Relaxed structures from a DFT study of Cu on Hf's site in HfO2 (Pca21)

They can include metastable forms and reference structures, such as a clean host or a free molecule. Learned potentials proposed many of the starting structures, and made any amorphous part.

A periodic cell (CuHf31O64, charge +4, net moment 1 μB), relaxed in HSE06 with forces of up to 0.17 eV/Å left:
96
Lattice="10.4923 0 0 5.2462 -10.0601 0 5.2462 0 -10.1175" pbc="T T T"
Cu 10.532 -9.943 -10.115
Hf 15.936 -8.874 -10.099
Hf 13.386 -6.044 -10.052
Hf 10.654 -3.897 -10.108
Hf 15.921 -3.82 -10.105
Hf 8.108 -1.201 -10.09
Hf 13.224 -1.233 -10.059
Hf 18.408 -6.158 -9.999
O 6.605 -0.071 -8.867
O 14.585 -9.882 -8.83
O 19.799 -9.944 -8.825
O 11.81 -5.321 -8.796
O 17.105 -5.196 -8.799
O 9.19 -4.764 -8.818
O 14.5 -4.819 -8.811
O 11.925 -0.159 -8.819
O 8.779 -7.241 -8.356
O 16.508 -7.81 -8.347
O 13.756 -7.233 -8.322
O 11.176 -2.891 -8.312
O 5.941 -2.825 -8.296
O 13.786 -2.179 -8.24
O 8.548 -2.083 -8.23
Hf 18.207 -8.846 -7.564
Hf 7.649 -3.782 -7.554
Hf 13.103 -8.968 -7.522
Hf 15.545 -6.202 -7.52
Hf 10.211 -6 -7.455
Hf 12.908 -3.85 -7.521
Hf 5.057 -1.207 -7.492
Hf 10.377 -1.199 -7.537
O 14.369 -9.87 -6.283
O 9.097 -9.847 -6.317
O 6.433 -5.199 -6.301
O 14.29 -4.858 -6.289
O 9.056 -4.802 -6.293
O 6.502 -0.17 -6.335
O 11.726 -0.158 -6.299
O 11.67 -5.161 -6.246
O 12.306 -7.807 -5.988
O 7.136 -7.856 -5.804
O 9.747 -7.186 -5.796
O 14.983 -7.227 -5.771
O 12.39 -2.829 -5.761
O 7.138 -2.839 -5.75
O 4.528 -2.149 -5.727
O 9.796 -2.149 -5.724
Hf 10.667 -8.874 -5.063
Hf 15.919 -8.878 -5.022
Hf 8.025 -6.214 -5.015
Hf 13.241 -6.209 -5.031
Hf 5.403 -3.837 -5.037
Hf 10.668 -3.813 -4.962
Hf 8.034 -1.179 -5.022
Hf 13.275 -1.166 -5.042
O 14.51 -9.862 -3.762
O 9.26 -9.849 -3.79
O 6.647 -5.199 -3.794
O 9.27 -4.859 -3.768
O 14.51 -4.808 -3.785
O 6.635 -0.176 -3.795
O 11.887 -0.2 -3.775
O 11.917 -5.212 -3.738
O 6.017 -7.875 -3.251
O 11.263 -7.855 -3.299
O 8.585 -7.221 -3.23
O 13.886 -7.214 -3.234
O 5.958 -2.866 -3.211
O 11.222 -2.881 -3.174
O 3.322 -2.158 -3.214
O 8.584 -2.178 -3.233
Hf 5.142 -6.139 -2.663
Hf 7.736 -8.945 -2.586
Hf 10.306 -1.195 -2.553
Hf 12.952 -8.881 -2.517
Hf 10.335 -6.199 -2.515
Hf 7.708 -3.851 -2.511
Hf 12.972 -3.867 -2.473
Hf 5.074 -1.174 -2.526
O 6.496 -5.262 -1.255
O 1.271 -0.249 -1.265
O 9.079 -9.852 -1.239
O 14.371 -9.923 -1.207
O 11.699 -5.23 -1.213
O 3.868 -5.04 -1.226
O 9.137 -4.784 -1.246
O 6.476 -0.192 -1.244
O 12.473 -7.867 -0.721
O 4.864 -7.26 -0.726
O 9.696 -7.222 -0.725
O 7.165 -2.923 -0.67
O 4.54 -2.209 -0.718
O 9.8 -2.143 -0.683
O 7.032 -7.789 -0.62
O 1.97 -2.905 -0.641
O 5.816 -7.742 -0.008

A periodic cell (CuHf31O64, charge +3), relaxed in HSE06:
96
Lattice="10.4923 0 0 5.2462 -10.0601 0 5.2462 0 -10.1175" pbc="T T T"
Cu 10.529 -9.861 -10.108
Hf 15.929 -8.872 -10.1
O 11.052 -7.733 -10.109
Hf 13.332 -6.079 -10.065
Hf 10.657 -3.874 -10.109
Hf 15.925 -3.85 -10.105
Hf 8.092 -1.197 -10.09
Hf 13.234 -1.232 -10.058
Hf 18.5 -6.18 -10.04
O 6.602 -0.067 -8.859
O 14.576 -9.885 -8.824
O 19.798 -9.931 -8.816
O 11.834 -5.272 -8.784
O 17.148 -5.223 -8.816
O 9.225 -4.773 -8.817
O 14.512 -4.841 -8.815
O 11.925 -0.165 -8.817
O 16.482 -7.84 -8.325
O 8.764 -7.238 -8.334
O 13.73 -7.238 -8.327
O 11.189 -2.872 -8.307
O 5.947 -2.844 -8.296
O 13.801 -2.179 -8.246
O 8.548 -2.099 -8.239
Hf 18.206 -8.851 -7.566
Hf 7.657 -3.806 -7.562
Hf 13.095 -8.97 -7.52
Hf 15.552 -6.204 -7.537
Hf 10.229 -6.018 -7.468
Hf 12.922 -3.852 -7.524
Hf 5.064 -1.212 -7.501
Hf 10.372 -1.198 -7.541
O 9.093 -9.857 -6.312
O 14.359 -9.882 -6.279
O 6.43 -5.207 -6.302
O 11.675 -5.164 -6.251
O 14.297 -4.861 -6.289
O 9.063 -4.821 -6.3
O 6.496 -0.176 -6.327
O 11.724 -0.167 -6.295
O 12.301 -7.809 -5.984
O 7.142 -7.863 -5.805
O 9.756 -7.194 -5.791
O 14.975 -7.241 -5.793
O 7.145 -2.852 -5.755
O 12.397 -2.834 -5.755
O 4.531 -2.157 -5.732
O 9.793 -2.158 -5.733
Hf 10.665 -8.879 -5.048
Hf 15.918 -8.88 -5.026
Hf 8.024 -6.221 -5.011
Hf 13.251 -6.209 -5.031
Hf 5.404 -3.847 -5.029
Hf 10.669 -3.819 -4.967
Hf 8.033 -1.19 -5.016
Hf 13.281 -1.166 -5.03
O 9.264 -9.851 -3.778
O 14.52 -9.867 -3.753
O 6.651 -5.202 -3.782
O 9.274 -4.86 -3.769
O 14.52 -4.828 -3.782
O 6.65 -0.17 -3.787
O 11.892 -0.197 -3.763
O 11.916 -5.212 -3.748
O 6.014 -7.862 -3.29
O 11.261 -7.86 -3.287
O 8.588 -7.22 -3.231
O 13.87 -7.21 -3.244
O 5.961 -2.856 -3.22
O 11.218 -2.877 -3.187
O 3.329 -2.159 -3.214
O 8.586 -2.179 -3.234
Hf 5.135 -6.165 -2.598
Hf 7.701 -8.921 -2.548
Hf 12.967 -8.876 -2.501
Hf 10.337 -6.204 -2.505
Hf 7.707 -3.855 -2.507
Hf 12.974 -3.868 -2.483
Hf 5.079 -1.166 -2.518
Hf 10.309 -1.202 -2.535
O 6.492 -5.216 -1.25
O 1.252 -0.236 -1.254
O 9.073 -9.854 -1.235
O 14.363 -9.937 -1.195
O 11.714 -5.234 -1.224
O 3.855 -4.931 -1.237
O 9.124 -4.805 -1.244
O 6.474 -0.183 -1.244
O 4.749 -7.219 -0.765
O 12.457 -7.869 -0.711
O 7.04 -7.762 -0.698
O 9.709 -7.22 -0.719
O 1.954 -2.89 -0.657
O 7.163 -2.897 -0.684
O 4.544 -2.179 -0.705
O 9.796 -2.171 -0.684

A periodic cell (CuHf31O64, charge +2, net moment 1 μB), relaxed in HSE06 with forces of up to 0.17 eV/Å left:
96
Lattice="10.4923 0 0 5.2462 -10.0601 0 5.2462 0 -10.1175" pbc="T T T"
Hf 15.882 -8.864 -10.114
Hf 13.32 -6.048 -10.078
Hf 10.634 -3.878 -10.103
Hf 15.881 -3.799 -10.108
Hf 18.354 -6.159 -10.016
Cu 11.099 -9.084 -9.81
O 14.518 -9.857 -8.862
O 11.876 -0.151 -8.852
O 19.707 -10.012 -8.814
O 11.855 -5.232 -8.83
O 17.091 -5.181 -8.81
O 9.229 -4.84 -8.834
O 14.478 -4.771 -8.826
O 6.662 -0.249 -8.792
O 16.461 -7.817 -8.356
O 8.637 -7.264 -8.423
O 11.194 -8.018 -8.281
O 13.803 -7.178 -8.34
O 5.936 -2.861 -8.276
O 11.193 -2.85 -8.331
O 8.568 -2.15 -8.316
O 13.798 -2.077 -8.261
Hf 18.171 -8.875 -7.579
Hf 10.299 -6.218 -7.586
Hf 15.535 -6.182 -7.552
Hf 10.322 -1.167 -7.582
Hf 12.996 -8.856 -7.524
Hf 7.7 -3.826 -7.546
Hf 12.893 -3.829 -7.537
Hf 5.101 -1.214 -7.492
O 9.075 -9.868 -6.316
O 14.342 -9.881 -6.322
O 6.444 -5.211 -6.31
O 11.686 -5.203 -6.31
O 9.073 -4.869 -6.327
O 14.303 -4.834 -6.297
O 6.482 -0.176 -6.299
O 11.705 -0.193 -6.309
O 7.145 -7.874 -5.839
O 12.399 -7.862 -5.783
O 9.765 -7.219 -5.828
O 14.996 -7.213 -5.807
O 12.386 -2.852 -5.765
O 7.146 -2.845 -5.773
O 9.77 -2.189 -5.802
O 4.522 -2.167 -5.74
Hf 10.652 -8.881 -5.056
Hf 15.898 -8.886 -5.067
Hf 8.033 -6.218 -5.063
Hf 13.273 -6.192 -5.019
Hf 5.41 -3.851 -5.048
Hf 10.643 -3.84 -5.012
Hf 8.047 -1.169 -5.036
Hf 13.265 -1.173 -5.046
O 9.256 -9.871 -3.802
O 14.524 -9.861 -3.812
O 6.649 -5.212 -3.796
O 11.904 -5.216 -3.763
O 9.26 -4.855 -3.788
O 14.533 -4.829 -3.769
O 6.635 -0.196 -3.788
O 11.884 -0.212 -3.749
O 6.014 -7.857 -3.374
O 11.196 -7.865 -3.273
O 8.596 -7.23 -3.3
O 5.954 -2.852 -3.256
O 8.598 -2.173 -3.262
O 13.893 -7.217 -3.217
O 11.196 -2.866 -3.196
O 3.308 -2.18 -3.24
Hf 7.702 -8.914 -2.601
Hf 5.158 -6.185 -2.621
Hf 12.935 -8.892 -2.542
Hf 10.3 -6.205 -2.531
Hf 12.928 -3.864 -2.495
Hf 7.69 -3.824 -2.533
Hf 5.06 -1.175 -2.545
Hf 10.28 -1.125 -2.46
O 14.172 -9.975 -1.34
O 9.03 -9.864 -1.27
O 6.443 -5.168 -1.271
O 9.082 -4.79 -1.255
O 6.365 -0.165 -1.252
O 11.648 -5.208 -1.228
O 3.842 -5.136 -1.221
O 1.197 -0.093 -1.15
O 7.041 -7.623 -0.94
O 5.626 -7.619 -0.76
O 4.493 -2.237 -0.768
O 12.45 -7.86 -0.74
O 9.675 -7.212 -0.745
O 1.922 -2.883 -0.694
O 7.136 -2.862 -0.722
O 9.767 -2.151 -0.693
Hf 2.822 -1.195 -0.012
Hf 7.97 -1.158 -0.05

A periodic cell (CuHf31O64, charge +1, net moment 2 μB), relaxed in HSE06 with forces of up to 0.22 eV/Å left:
96
Lattice="10.4923 0 0 5.2462 -10.0601 0 5.2462 0 -10.1175" pbc="T T T"
Hf 15.897 -8.872 -10.115
Hf 13.308 -6.074 -10.075
Hf 10.649 -3.862 -10.111
Hf 15.887 -3.815 -10.103
Hf 18.378 -6.143 -10.018
Cu 10.871 -9.055 -9.756
O 14.547 -9.869 -8.869
O 19.846 -9.882 -8.91
O 11.925 -0.148 -8.859
O 11.865 -5.221 -8.829
O 17.103 -5.183 -8.808
O 9.242 -4.817 -8.842
O 14.491 -4.817 -8.837
O 6.701 -0.222 -8.789
O 16.472 -7.828 -8.357
O 8.623 -7.204 -8.386
O 13.807 -7.196 -8.336
O 5.944 -2.855 -8.288
O 11.197 -2.851 -8.337
O 8.573 -2.148 -8.306
O 13.809 -2.142 -8.275
O 11.194 -7.954 -8.182
Hf 18.225 -8.873 -7.616
Hf 10.305 -6.192 -7.564
Hf 15.546 -6.197 -7.551
Hf 5.078 -1.171 -7.574
Hf 10.33 -1.172 -7.592
Hf 12.979 -8.875 -7.535
Hf 7.702 -3.815 -7.549
Hf 12.92 -3.826 -7.55
O 9.087 -9.866 -6.345
O 14.352 -9.883 -6.334
O 6.438 -5.209 -6.308
O 11.687 -5.21 -6.292
O 9.064 -4.862 -6.314
O 14.306 -4.841 -6.304
O 6.473 -0.19 -6.301
O 11.723 -0.192 -6.339
O 7.158 -7.878 -5.854
O 9.768 -7.205 -5.775
O 15.008 -7.208 -5.796
O 7.156 -2.855 -5.762
O 12.389 -2.858 -5.766
O 4.527 -2.158 -5.768
O 9.78 -2.188 -5.806
O 12.421 -7.891 -5.738
Hf 10.66 -8.888 -5.058
Hf 15.911 -8.897 -5.092
Hf 8.024 -6.225 -5.051
Hf 5.404 -3.835 -5.058
Hf 13.28 -1.177 -5.073
Hf 13.273 -6.195 -5.017
Hf 10.647 -3.843 -5.01
Hf 8.049 -1.166 -5.048
O 9.245 -9.869 -3.805
O 14.528 -9.858 -3.83
O 6.647 -5.203 -3.796
O 11.904 -5.223 -3.755
O 9.267 -4.866 -3.783
O 14.528 -4.823 -3.779
O 6.637 -0.202 -3.788
O 11.882 -0.204 -3.804
O 6.01 -7.867 -3.366
O 11.183 -7.882 -3.251
O 8.601 -2.186 -3.286
O 8.548 -7.218 -3.234
O 13.886 -7.208 -3.209
O 5.947 -2.852 -3.249
O 11.201 -2.873 -3.2
O 3.308 -2.177 -3.25
Hf 7.661 -8.951 -2.579
Hf 5.156 -6.187 -2.617
Hf 12.944 -8.899 -2.542
Hf 10.291 -6.217 -2.525
Hf 12.937 -3.865 -2.498
Hf 7.699 -3.821 -2.531
Hf 5.059 -1.171 -2.538
Hf 10.301 -1.126 -2.477
O 14.176 -10.004 -1.375
O 9.031 -9.849 -1.262
O 6.472 -5.187 -1.272
O 9.08 -4.803 -1.251
O 6.373 -0.158 -1.255
O 11.647 -5.225 -1.225
O 3.846 -5.097 -1.233
O 1.225 -0.177 -1.229
O 5.404 -7.507 -0.784
O 4.497 -2.222 -0.766
O 12.475 -7.858 -0.729
O 6.842 -7.728 -0.744
O 9.653 -7.231 -0.733
O 1.942 -2.914 -0.681
O 7.147 -2.845 -0.729
O 9.788 -2.166 -0.703
Hf 2.786 -1.177 -0.015
Hf 8.03 -1.155 -0.012

A periodic cell (CuHf31O64, net moment 1 μB), relaxed in HSE06 with forces of up to 0.15 eV/Å left:
96
Lattice="10.4923 0 0 5.2462 -10.0601 0 5.2462 0 -10.1175" pbc="T T T"
Hf 13.281 -6.211 -10.093
Hf 18.475 -6.18 -10.058
Hf 15.891 -3.855 -10.11
Cu 10.875 -8.889 -9.848
O 14.542 -9.867 -8.871
O 19.831 -9.844 -8.928
O 9.274 -4.819 -8.852
O 11.923 -0.171 -8.868
O 11.895 -5.219 -8.837
O 17.139 -5.205 -8.832
O 14.517 -4.831 -8.837
O 6.672 -0.147 -8.848
O 16.467 -7.867 -8.328
O 8.579 -7.155 -8.278
O 13.831 -7.188 -8.292
O 11.2 -2.856 -8.326
O 5.953 -2.838 -8.311
O 8.56 -2.135 -8.297
O 13.822 -2.144 -8.297
O 11.202 -7.888 -8.203
Hf 12.976 -8.876 -7.566
Hf 18.225 -8.874 -7.62
Hf 15.573 -6.197 -7.567
Hf 7.697 -3.825 -7.573
Hf 12.946 -3.836 -7.575
Hf 10.337 -1.167 -7.6
Hf 5.071 -1.136 -7.619
Hf 10.31 -6.167 -7.55
O 9.1 -9.852 -6.351
O 14.359 -9.864 -6.344
O 6.454 -5.204 -6.313
O 11.707 -5.202 -6.299
O 9.077 -4.834 -6.314
O 14.323 -4.832 -6.313
O 6.481 -0.19 -6.336
O 11.73 -0.187 -6.342
O 7.173 -7.884 -5.806
O 12.426 -7.894 -5.752
O 15.036 -7.19 -5.768
O 7.163 -2.857 -5.774
O 12.41 -2.849 -5.773
O 9.795 -2.168 -5.802
O 4.541 -2.147 -5.781
O 9.794 -7.181 -5.741
Hf 10.662 -8.891 -5.06
Hf 15.927 -8.891 -5.076
Hf 5.411 -3.827 -5.062
Hf 8.055 -1.17 -5.069
Hf 13.289 -1.156 -5.065
Hf 8.036 -6.213 -5.042
Hf 13.282 -6.194 -5.043
Hf 10.663 -3.834 -5.023
O 9.263 -9.87 -3.808
O 14.521 -9.862 -3.84
O 6.647 -5.215 -3.788
O 11.907 -5.221 -3.773
O 9.277 -4.855 -3.788
O 14.527 -4.832 -3.794
O 6.644 -0.209 -3.81
O 11.886 -0.182 -3.8
O 5.955 -7.88 -3.279
O 3.314 -2.175 -3.254
O 8.587 -2.204 -3.3
O 11.182 -7.898 -3.245
O 8.544 -7.201 -3.207
O 13.839 -7.197 -3.218
O 5.942 -2.865 -3.243
O 11.199 -2.868 -3.219
Hf 12.945 -8.915 -2.554
Hf 5.099 -6.187 -2.595
Hf 7.641 -8.9 -2.478
Hf 10.303 -6.219 -2.523
Hf 12.937 -3.855 -2.503
Hf 7.704 -3.844 -2.529
Hf 5.06 -1.166 -2.541
Hf 10.307 -1.136 -2.496
O 14.197 -10.012 -1.39
O 9.077 -9.87 -1.271
O 3.835 -4.961 -1.256
O 9.055 -4.857 -1.255
O 1.233 -0.239 -1.256
O 6.406 -0.173 -1.27
O 6.424 -5.268 -1.245
O 11.681 -5.233 -1.244
O 12.494 -7.887 -0.719
O 4.587 -7.422 -0.676
O 9.785 -7.208 -0.706
O 1.939 -2.905 -0.687
O 7.156 -2.869 -0.733
O 4.513 -2.201 -0.747
O 9.781 -2.204 -0.725
O 7.128 -7.915 -0.637
Hf 10.663 -8.893 0
Hf 5.418 -3.856 -0.002
Hf 2.778 -1.166 -0.025
Hf 8.052 -1.155 -0.02

A periodic cell (CuHf31O64, charge -1, net moment 2 μB), relaxed in HSE06 with forces of up to 0.10 eV/Å left:
96
Lattice="10.4923 0 0 5.2462 -10.0601 0 5.2462 0 -10.1175" pbc="T T T"
Hf 13.269 -6.209 -10.103
Hf 18.559 -6.249 -10.092
Cu 10.786 -8.729 -9.871
O 14.517 -9.87 -8.867
O 19.797 -9.799 -8.926
O 11.901 -0.184 -8.873
O 6.637 -0.123 -8.877
O 11.895 -5.214 -8.836
O 17.146 -5.225 -8.841
O 9.273 -4.807 -8.837
O 14.516 -4.831 -8.84
O 16.444 -7.89 -8.31
O 8.563 -7.155 -8.254
O 13.821 -7.193 -8.297
O 11.202 -2.854 -8.317
O 5.951 -2.839 -8.317
O 8.552 -2.142 -8.294
O 13.823 -2.13 -8.294
O 11.194 -7.876 -8.192
Hf 12.964 -8.891 -7.586
Hf 18.211 -8.886 -7.62
Hf 15.573 -6.2 -7.581
Hf 10.301 -6.148 -7.554
Hf 7.687 -3.842 -7.584
Hf 12.949 -3.837 -7.578
Hf 10.322 -1.17 -7.606
Hf 5.079 -1.118 -7.641
O 9.103 -9.855 -6.353
O 11.728 -0.193 -6.355
O 14.349 -9.87 -6.345
O 6.448 -5.213 -6.311
O 11.705 -5.198 -6.306
O 9.069 -4.834 -6.307
O 14.323 -4.836 -6.309
O 6.479 -0.194 -6.34
O 7.178 -7.893 -5.791
O 12.427 -7.894 -5.765
O 15.039 -7.201 -5.78
O 7.165 -2.867 -5.77
O 12.416 -2.854 -5.772
O 4.553 -2.159 -5.792
O 9.802 -2.171 -5.801
O 9.799 -7.179 -5.741
Hf 10.671 -8.886 -5.064
Hf 15.927 -8.901 -5.08
Hf 8.056 -1.18 -5.064
Hf 13.304 -1.163 -5.072
Hf 8.033 -6.216 -5.031
Hf 13.299 -6.205 -5.033
Hf 5.412 -3.85 -5.039
Hf 10.665 -3.84 -5.023
O 9.275 -9.877 -3.809
O 14.532 -9.87 -3.837
O 6.664 -5.219 -3.777
O 11.914 -5.222 -3.784
O 9.291 -4.862 -3.784
O 14.544 -4.866 -3.768
O 6.657 -0.204 -3.807
O 11.899 -0.184 -3.829
O 5.949 -7.897 -3.271
O 11.181 -7.901 -3.252
O 3.326 -2.186 -3.265
O 8.591 -2.208 -3.3
O 8.548 -7.211 -3.211
O 13.821 -7.209 -3.225
O 5.949 -2.86 -3.24
O 11.203 -2.87 -3.226
Hf 7.64 -8.918 -2.484
Hf 12.948 -8.914 -2.53
Hf 5.085 -6.261 -2.467
Hf 10.313 -6.223 -2.52
Hf 7.706 -3.856 -2.525
Hf 12.95 -3.87 -2.507
Hf 5.065 -1.169 -2.535
Hf 10.322 -1.141 -2.493
O 14.214 -10.012 -1.381
O 9.088 -9.861 -1.269
O 11.704 -5.246 -1.261
O 9.074 -4.853 -1.256
O 1.279 -0.282 -1.309
O 6.412 -0.186 -1.271
O 6.463 -5.22 -1.248
O 3.842 -4.887 -1.243
O 7.122 -7.913 -0.658
O 12.406 -7.906 -0.715
O 9.765 -7.203 -0.708
O 1.939 -2.905 -0.691
O 7.157 -2.853 -0.729
O 4.518 -2.179 -0.733
O 9.79 -2.207 -0.717
O 4.569 -7.255 -0.639
Hf 10.653 -8.893 -0.01
Hf 5.416 -3.85 -0.002
Hf 10.671 -3.875 0.001
Hf 2.755 -1.151 -0.029
Hf 8.056 -1.152 -0.022

A periodic cell (CuHf31O64, charge -2, net moment 1 μB), relaxed in HSE06 with forces of up to 0.14 eV/Å left:
96
Lattice="10.4923 0 0 5.2462 -10.0601 0 5.2462 0 -10.1175" pbc="T T T"
Hf 18.567 -6.24 -10.107
Hf 15.916 -3.872 -10.11
Cu 10.721 -8.7 -9.936
O 14.513 -9.874 -8.875
O 19.746 -9.814 -8.92
O 11.879 -0.197 -8.883
O 6.635 -0.135 -8.878
O 11.896 -5.223 -8.843
O 17.14 -5.229 -8.84
O 9.265 -4.811 -8.845
O 14.516 -4.837 -8.844
O 16.444 -7.896 -8.308
O 8.564 -7.159 -8.26
O 13.825 -7.202 -8.31
O 11.203 -2.862 -8.314
O 5.948 -2.842 -8.313
O 8.562 -2.155 -8.287
O 13.825 -2.15 -8.3
O 11.219 -7.86 -7.963
Hf 5.083 -1.098 -7.669
Hf 12.928 -8.885 -7.582
Hf 18.214 -8.898 -7.641
Hf 15.571 -6.202 -7.588
Hf 7.687 -3.846 -7.587
Hf 12.953 -3.846 -7.583
Hf 10.315 -1.17 -7.614
Hf 10.309 -6.176 -7.535
O 14.358 -9.873 -6.35
O 9.11 -9.847 -6.356
O 11.735 -0.195 -6.372
O 6.446 -5.212 -6.313
O 11.714 -5.207 -6.297
O 9.065 -4.828 -6.298
O 14.327 -4.836 -6.315
O 6.48 -0.21 -6.332
O 7.185 -7.892 -5.8
O 15.05 -7.192 -5.784
O 7.168 -2.867 -5.769
O 12.417 -2.856 -5.774
O 4.553 -2.155 -5.8
O 9.807 -2.169 -5.797
O 9.803 -7.154 -5.684
O 12.487 -7.946 -5.644
Hf 10.683 -8.877 -5.071
Hf 15.929 -8.902 -5.095
Hf 8.056 -1.175 -5.07
Hf 13.311 -1.162 -5.081
Hf 8.028 -6.216 -5.024
Hf 13.307 -6.205 -5.025
Hf 5.41 -3.841 -5.047
Hf 10.666 -3.842 -5.025
O 11.899 -0.168 -3.86
O 9.28 -9.878 -3.816
O 14.535 -9.866 -3.843
O 6.669 -5.206 -3.777
O 11.915 -5.221 -3.778
O 9.293 -4.855 -3.777
O 14.546 -4.863 -3.774
O 6.658 -0.207 -3.802
O 5.945 -7.89 -3.285
O 3.327 -2.182 -3.272
O 8.59 -2.211 -3.308
O 11.168 -7.914 -3.224
O 8.546 -7.202 -3.207
O 13.815 -7.196 -3.214
O 5.947 -2.855 -3.243
O 11.2 -2.87 -3.229
Hf 7.639 -8.912 -2.486
Hf 12.948 -8.907 -2.535
Hf 5.073 -6.26 -2.458
Hf 10.309 -6.223 -2.518
Hf 7.704 -3.85 -2.521
Hf 12.947 -3.857 -2.505
Hf 5.066 -1.163 -2.537
Hf 10.326 -1.143 -2.501
O 14.209 -10.028 -1.4
O 1.352 -0.367 -1.376
O 9.103 -9.843 -1.271
O 11.701 -5.244 -1.26
O 9.066 -4.856 -1.256
O 3.837 -4.85 -1.253
O 6.416 -0.186 -1.274
O 6.454 -5.21 -1.249
O 7.121 -7.902 -0.703
O 12.409 -7.912 -0.708
O 4.531 -7.212 -0.679
O 9.781 -7.192 -0.701
O 1.946 -2.923 -0.671
O 7.155 -2.849 -0.728
O 4.519 -2.169 -0.733
O 9.792 -2.207 -0.722
Hf 10.649 -8.893 -0.014
Hf 8.014 -6.232 -0.001
Hf 5.404 -3.85 0
Hf 2.749 -1.141 -0.021
Hf 8.055 -1.148 -0.016

A periodic cell (CuHf31O64, charge -3), relaxed in HSE06 with forces of up to 0.12 eV/Å left:
96
Lattice="10.4923 0 0 5.2462 -10.0601 0 5.2462 0 -10.1175" pbc="T T T"
Hf 15.913 -3.876 -10.103
Cu 10.804 -8.142 -9.748
O 14.5 -9.883 -8.875
O 14.516 -4.861 -8.85
O 9.262 -4.84 -8.869
O 11.837 -0.226 -8.884
O 19.651 -9.913 -8.831
O 11.883 -5.246 -8.843
O 17.127 -5.242 -8.849
O 6.695 -0.283 -8.77
O 16.427 -7.926 -8.292
O 8.539 -7.165 -8.261
O 13.792 -7.225 -8.319
O 5.937 -2.885 -8.288
O 11.2 -2.889 -8.299
O 8.594 -2.205 -8.296
O 13.836 -2.221 -8.309
O 11.158 -7.962 -7.847
Hf 5.081 -1.104 -7.658
Hf 12.92 -8.936 -7.582
Hf 18.215 -8.928 -7.647
Hf 15.564 -6.224 -7.603
Hf 7.683 -3.866 -7.599
Hf 12.95 -3.872 -7.589
Hf 10.308 -1.186 -7.623
Hf 10.296 -6.201 -7.543
O 14.354 -9.895 -6.35
O 11.74 -0.214 -6.375
O 9.114 -9.847 -6.32
O 6.444 -5.23 -6.325
O 11.71 -5.226 -6.302
O 9.073 -4.841 -6.318
O 14.332 -4.848 -6.332
O 6.474 -0.233 -6.28
O 7.19 -7.907 -5.796
O 15.044 -7.199 -5.799
O 7.181 -2.882 -5.769
O 12.424 -2.874 -5.763
O 4.548 -2.165 -5.787
O 9.808 -2.171 -5.786
O 9.807 -7.145 -5.672
O 12.492 -7.961 -5.64
Hf 10.687 -8.878 -5.065
Hf 15.933 -8.905 -5.104
Hf 5.417 -3.846 -5.065
Hf 8.053 -1.177 -5.05
Hf 13.309 -1.165 -5.073
Hf 8.029 -6.224 -5.035
Hf 13.294 -6.212 -5.049
Hf 10.663 -3.848 -5.033
O 11.889 -0.174 -3.867
O 9.291 -9.886 -3.808
O 14.544 -9.86 -3.837
O 6.678 -5.187 -3.797
O 11.906 -5.219 -3.787
O 9.289 -4.845 -3.789
O 14.53 -4.844 -3.805
O 6.672 -0.195 -3.776
O 5.957 -7.869 -3.329
O 13.805 -7.187 -3.265
O 5.944 -2.848 -3.253
O 3.324 -2.169 -3.256
O 8.588 -2.2 -3.291
O 11.178 -7.911 -3.212
O 8.576 -7.202 -3.242
O 11.191 -2.864 -3.228
Hf 7.645 -8.906 -2.501
Hf 12.97 -8.894 -2.513
Hf 5.065 -6.232 -2.517
Hf 10.314 -6.218 -2.527
Hf 7.702 -3.842 -2.525
Hf 12.939 -3.845 -2.514
Hf 5.078 -1.151 -2.523
Hf 10.335 -1.121 -2.472
O 14.205 -10.036 -1.389
O 1.377 -0.359 -1.381
O 9.117 -9.825 -1.272
O 6.441 -5.195 -1.267
O 11.717 -5.239 -1.27
O 3.844 -4.78 -1.275
O 9.076 -4.842 -1.271
O 6.422 -0.178 -1.267
O 7.234 -7.822 -0.836
O 4.431 -7.158 -0.85
O 12.403 -7.919 -0.69
O 9.826 -7.157 -0.687
O 1.936 -2.919 -0.664
O 7.151 -2.856 -0.724
O 9.8 -2.204 -0.707
O 4.53 -2.146 -0.718
Hf 10.642 -8.895 -0.014
Hf 8.021 -6.217 -0.016
Hf 13.318 -6.221 -0.018
Hf 5.397 -3.844 -0.01
Hf 2.735 -1.126 -0.018
Hf 8.061 -1.143 0.001
